With r2SCAN+D3(BJ), we obtain for Ti2HfCN2 (I4/mmm) (-4.5% uniaxial deformation along [001]) a mean atomic volume of 10.1 A^3/atom.
With PBE, we obtain for GeSi3O8 (P2/m) a shortest bond length from Si to its first coordination sphere of 1.782 Å and a d_max from Si to its first coordination shell of 1.834 Å.
Calculations on Al5AsSb4 (R3m) (-1% biaxial strain in the (0001) plane) with PBEsol yield a strain energy per atom of 2.174 meV atom⁻¹ and a half-trace of the in-plane stress tensor (compression negative) of -1.228 GPa.
With MS2, we obtain for cubic perovskite PbSnO3 (P = 3 GPa) a conduction-band effective mass of 0.26 mₑ.
With GFN1-xTB (tight binding), we obtain for Si2C3 (I-4m2) (+1.2% uniaxial deformation along [001]) a theoretical energy band gap of 1.75 eV.
With r2SCAN+D3(BJ), we obtain for Tl2Ga2Se3Te (P3m1) an average DOS within approximately ±0.4 eV of the Fermi level of 0.088 states/eV per atom.
Calculations on WSiC2 (P6_3mc) with optB88-vdW yield an average DOS within approximately ±0.2 eV of the Fermi level of 0.351 states/eV per atom.
Calculations on Mg3ScGaO6 (R3m) with PBE yield a theoretical smallest valence-to-conduction band gap at the same k-point of 2.779 eV.
With HSE06@PBE, we obtain for CdZnSSe (P3m1) ((0001) plane strained biaxially by -1%) a theoretical smallest valence-to-conduction band gap at the same k-point of 1.996 eV. In experiments on Cd0.5Zn0.5S0.5Se0.5 (wurtzite, P63mc), the band gap is 2.45 eV (film, 300 K, optical transmission).
With PBE, we obtain for YScO3 (Pnma) ((001) plane strained biaxially by +1.5%) a theoretical energy band gap of 4.46 eV. Measurements on YScO3 (amorphous) find a band gap of 6.0 eV (film).
Calculations on Li3AsO4 (Pmn21) with PBEsol yield a unit-cell edge length a of 6.283 Å, a b-axis lattice constant of 5.398 Å, a length of lattice vector c of 4.970 Å, a ρ of 3.147 g/cc, a mean NN distance of 1.807 Å and a shortest bond length from As to its first coordination sphere of 1.722 Å. Experiment gives Li3AsO4 (Pmn21) a = 6.276 Å (powder X-ray diffraction, on the paper's own axes) and a density of 3.07 g/cm³ (orthorhombic, 288 K).
Calculations on TaSiC2 (P3m1) with PBEsol yield an average DOS within approximately ±0.4 eV of the Fermi level of 0.302 states/eV per atom.
With PET-MAD-S 1.6 (machine-learned potential), we obtain for Ga2AlSb3 (I-4m2) an incompressibility of 50 GPa.
Calculations on Mn (I4/mmm) with LDA (remark: doubtful) yield a mean atomic volume of 10.1 A^3/atom. Experiment gives Mn (I-43m) a volume of 12.20 Å³/atom (diffraction).
With HSE06@PBE, we obtain for Mo4S7Se (P3m1) a theoretical energy band gap of 1.10 eV.
With r²SCAN, we obtain for Na3Li2Cl5 (C2/m) a conduction-band effective mass of 0.43 mₑ.
Calculations on MoNi3Ge2Si2 (Pm) with PBEsol yield an E_f of -0.33 eV/atom.
With PBE, we obtain for Mn2AuAl (Pmmm) ((001) plane strained biaxially by -0.75%) a theoretical energy band gap of 0.00 eV.
Calculations on La2Co3 (Cmce) (+1% uniaxial strain along [100]) with PBE yield a unit-cell edge length a of 4.816 Å, a b-axis lattice constant of 10.34 Å, a length of lattice vector c of 7.711 Å, a ρ of 7.864 g/cc, a mean NN distance of 2.631 Å and a shortest bond length from Co to its first coordination sphere of 2.408 Å. Experimentally, La2Co3 (Cmce) has a = 4.853, b = 10.35, c = 7.801 Å (on the paper's own axes).
With PBE+D3(BJ), we obtain for SrLi (Pm-3m) a mean atomic volume of 36.0 A^3/atom.
Calculations on SnSi2C3 (P3m1) with MACE-MPA-0 (machine-learned potential) yield an incompressibility of 173 GPa.
Calculations on InTaN2O (C2/m) with LDA yield a theoretical smallest valence-to-conduction band gap at the same k-point of 0.654 eV.
Calculations on Zr2HfSiO8 (Cmm2) with PBE0 yield a theoretical energy band gap of 4.91 eV.
Calculations on marcasite-type OsSb2 with GW (G0W0 from PBE) yield a theoretical energy band gap of 0.77 eV. Measurements on OsSb2 (Pnnm) find a band gap of 0.2 eV.
Calculations on a sheet of WMoSe3Te (+1.5% uniaxial strain along a shortest lattice vector) with HSE06@PBE yield a theoretical energy band gap of 1.86 eV.
Calculations on LiMnTaO4 (P4_322) with PBE+U yield a net spin moment of 0.00 μ_B/atom.
Calculations on Sn2Ge3 (R-3m) with PBE yield a theoretical energy band gap of 0.00 eV.
With PBE, we obtain for elpasolite Cs2NaBiBr6 a mean atomic volume of 39.5 A^3/atom.
With PBE, we obtain for NaCl-type GdN ((110) plane strained biaxially by +0.5%) a frequency of the lowest Γ-point optical mode (negative values denote imaginary frequencies) of 101.7 1/cm.
With LDA, we obtain for Ga2Se2Te (R-3m) an average DOS within approximately ±0.2 eV of the Fermi level of 0.305 states/eV per atom.
With MACE-MPA-0 (machine-learned potential), we obtain for 24R-SiC ((0001) plane strained biaxially by -2.4%) a mean atomic volume of 10.1 A^3/atom. Experimentally, unstrained SiC (24-layer polytype, R3m) has a volume of 10.37 Å³/atom (diffraction).
Calculations on Cd3HgTe4 (P-43m) (+1% biaxial strain in the (001) plane) with LDA yield a strain energy per atom of 0.847 meV atom⁻¹ and a half-trace of the in-plane stress tensor (compression negative) of 0.433 GPa.